Simulation summary

When alpha-vanadium(V) oxide (Pmmn) is calculated with r²SCAN+U+rVV10, the volume is 12.3 Å³ per atom. Measurements on it find a volume of 12.91 Å³/atom (diffraction).

We ran DFT-r2SCAN on TiSi2N4 (Fd-3m) and found that its volume is 9.2 Å³ per atom.

We ran r²SCAN+U on La2MgNiO5 (P-6m2) and found that its volume is 16.5 Å³ per atom.

We ran DFT-r2SCAN on AcCoO3 (R-3c) and found that its volume is 11.9 Å³ per atom.

We ran r²SCAN+rVV10 on CrZn3P4 (P-1) and found that its volume is 16.7 Å³ per atom.

We ran r²SCAN+U on Mo2O5 (C2/c) and found that its volume is 15.1 Å³ per atom.

We ran DFT-r2SCAN on La4RuPt3 (Pmm2) and found that its volume is 24.7 Å³ per atom.

We ran r²SCAN+rVV10 on CaMnTiN3 (C2/m) and found that its volume is 11.4 Å³ per atom.

We ran DFT-r2SCAN on Li3YCo2Zr2N6 (Cm) and found that its volume is 11.1 Å³ per atom.

We ran DFT-r2SCAN on Sr3O2 (Pmmn) and found that its volume is 23.9 Å³ per atom.

When Mn4GeSe2 (I4/mmm) is calculated with DFT-r2SCAN, the volume is 21.7 Å³ per atom.

We ran DFT-r2SCAN on HfTiCrMn3 (R-3m) and found that its volume is 14.7 Å³ per atom.

We ran r²SCAN+rVV10 on SiSe (Cmcm) and found that its volume is 24.6 Å³ per atom.

We ran DFT-r2SCAN on MnFe5 (P6_3mc) and found that its volume is 12.4 Å³ per atom.

When SrMn2PtTe6 (Pm) is calculated with DFT-r2SCAN, the volume is 30.3 Å³ per atom.

When Co2NiB (Pnma) is calculated with DFT-r2SCAN, the volume is 9.3 Å³ per atom.